Simulation summary

MgGd<sub>2</sub>Al<sub>3</sub> (P6<sub>3</sub>/mmc) | PBE+U | formation energy: -0.4 eV/atom
AgBF<sub>4</sub> (Cmcm) | PBE0@PBE | theoretical band gap: 6.1 eV
Bi<sub>2</sub>O<sub>3</sub> (Fd-3m), (111) biaxial strain, ε<sub>∥</sub> = +1%, ε<sub>⊥</sub> = 0 | HSE06@PBE | theoretical band gap: 3.9 eV; vs experiment: Bi2O3 (P21/c): optical gap = 2.79 eV (at an unstated temperature, by diffuse reflectance, on a powder of microrods)
4H-SiC (P6<sub>3</sub>mc), initially P63mc | PBEsol | volume: 10 Å³/atom; vs experiment: SiC (24-layer polytype, R3m): volume = 10.37 Å³/atom (diffraction)
HgZn<sub>5</sub>S<sub>4</sub>Se<sub>2</sub> (Cm), (001) biaxial strain, ε<sub>∥</sub> = +1.5%, ε<sub>⊥</sub> = 0 | SevenNet-0+D3(BJ) (machine-learned potential) | energy relative to the unstrained cell: 4.500 meV/atom | mean in-plane stress, positive in tension: 2.159 GPa
C<sub>3</sub>Si<sub>5</sub> (P3m1) | r2SCAN | volume: 12 Å³/atom
tetragonal Al2 Ga1 In1 Sb4 (P-4m2), uniaxial strain ε = -1% along [110] | PBE | mean transverse strain: 0.325 %
Cd2SSe, sheet | PBEsol (remark: doubtful) | ionization energy: 4.9 eV
CsTlPb2F6 (R3) | SevenNet-0 (machine-learned potential) | formation energy: -2.3 eV/atom
Sn<sub>3</sub>ZnO<sub>4</sub> (R3m), at a pressure of 0.5 GPa | r2SCAN+rVV10 | theoretical smallest direct gap: 1.681 eV
TaSSe (P6<sub>3</sub>mc), at a pressure of 1 GPa | vdW-DF-C09 | density of states within about 0.2 eV of the Fermi level: 0.838 states/eV per atom
Zn<sub>4</sub>Se<sub>3</sub>Te (P3m1) | SevenNet-l3i5 (machine-learned potential) | bulk modulus: 52 GPa
PtPd<sub>2</sub>Ni (Pmm2) | PBEsol | density: 14.08 g/cm³ | mean distance to the nearest neighbour: 2.637 Å | lattice constant a: 2.703 Å | lattice constant b: 3.744 Å | lattice constant c: 5.435 Å | mean distance from the Pt site to its 12 nearest neighbours: 2.686 Å
TiPt<sub>3</sub>Si<sub>4</sub> (Pm) | r2SCAN | density of states within about 0.2 eV of the Fermi level: 0.493 states/eV per atom
tetragonal perovskite PbTiO<sub>3</sub> | PBE | density: 7.141 g/cm³ | mean distance to the nearest neighbour: 1.990 Å | lattice constant a: 3.839 Å | lattice constant c: 4.782 Å | shortest distance from Pb to another atom: 2.484 Å; vs experiment: density = 7.78 g/cm³ (ceramic), a = 3.9, c = 4.142 Å (tetragonal perovskite, 298 K, X-ray powder diffraction)
GeSn<sub>2</sub>N<sub>4</sub> (P2<sub>1</sub>/m) | SevenNet-l3i5 (machine-learned potential) | volume: 16 Å³/atom
Sr<sub>2</sub>TiRuO<sub>6</sub> (P4/mmm), +3% [100]/[001] shear strain | LDA | net magnetic moment: 0.0 μB/atom
MnCu<sub>3</sub> (P4/mmm) | PET-OMat-S (machine-learned potential) (remark: not the ground state) | formation energy: 0.1 eV/atom
ThGa (Cmcm) | r2SCAN | transverse speed of sound in a polycrystal: 2.200 km/s | elastic Debye temperature: 246.4 K
Li<sub>2</sub>TaNbO<sub>6</sub> (R3), uniaxial [1-100] strain of +4.5%, laterally clamped | PBEsol (remark: doubtful) | hole mass (harmonic mean over directions): 1.991 m_e
wurtzite ZnS (P6<sub>3</sub>mc), from an initial WZ structure | PBE+D3(BJ) | volume: 20 Å³/atom; vs experiment: volume = 19.81 Å³/atom (diffraction)
CrVO<sub>3</sub> (R3c), +4.5% [1-100]/[11-20] shear strain | PBEsol | net magnetic moment: 0.2 μB/atom
SnPbSSe (R3m) | vdW-DF-cx | volume: 26 Å³/atom
C15 NbCo<sub>2</sub>, biaxially strained by +3% in the (001) plane | PET-OMat-S (machine-learned potential) | volume: 13 Å³/atom; vs experiment: unstrained NbCo2 (Fd-3m): volume = 12.95 Å³/atom (diffraction)